Calculations on monoclinic LiY2RuO6 (space group C2/m) (at 5 GPa) with WC yield a largest local magnetic moment (spin contribution) of 1.851 μ_B.

Measurements on Ca2CrSbO6 (P21/c) find an ordered moment of 2.6 μB (for Cr, low-temperature neutron powder diffraction). With r2SCAN meta-GGA, we obtain for monoclinic Ca2CrSbO6 (space group C2/m) (spins up-up-down) a largest local magnetic moment (spin contribution) of 2.810 μ_B and a magnetic energy difference ΔE vs. the FM-start calculation of 4.682 meV per Cr atom.

With MS-PBEl, we obtain for tetragonal CeMnCuGe2 (space group I-4m2) a largest local magnetic moment (spin contribution) of 3.516 μ_B.

With HSE06 hybrid DFT, we obtain for rhombohedral DyAgSe2 (space group R-3m) a largest local magnetic moment (spin contribution) of 4.821 μ_B.

Calculations on monoclinic La2Ni2O5 (space group C2/c) (at 2 GPa) with HSE06 hybrid DFT yield a largest local magnetic moment (spin contribution) of 1.690 μ_B.

With DFT (PBE), we obtain for hexagonal V5B2C2 (space group P63/mmc) a largest local magnetic moment (spin contribution) of 0.000 μ_B.

With HSE06 hybrid DFT, we obtain for tetragonal Ca3Cr2O7 (space group I4/mmm) (remark: not the ground state) a largest local magnetic moment (spin contribution) of 1.720 μ_B.

In experiments on LiCrO2 (R-3m), the ordered moment is 2.68 μB (for Cr, give or take 0.13). With PBEsol+U, we obtain for layered LiCrO2 (space group R-3m) (spins alternating (0001) planes) a largest local magnetic moment (spin contribution) of 3.004 μ_B.

Calculations on tetragonal EuAgTeF (space group P4/nmm) (+3% uniaxial strain along [110]) with r2SCAN meta-GGA yield a largest local magnetic moment (spin contribution) of 6.587 μ_B, a strain energy per atom of 2.918 meV per atom and a uniaxial normal stress (compression negative) of 1.456 GPa.

Calculations on trigonal caesium hexafluoromanganate(IV) (space group P-3m1) (-2% biaxial strain in the (0001) plane) with HSE06 hybrid DFT yield a largest local magnetic moment (spin contribution) of 2.881 μ_B.

Experimentally, MnS (wurtzite, P63mc) at ambient pressure has an ordered moment of 5 μB (for Mn). With mBEEF, we obtain for gamma-manganous sulfide (at 1.5 GPa) (remark: not the ground state) a largest local magnetic moment (spin contribution) of 4.514 μ_B.

With HSEsol, we obtain for trigonal V2Mo2SeTe7 (space group P3m1) a largest local magnetic moment (spin contribution) of 1.370 μ_B.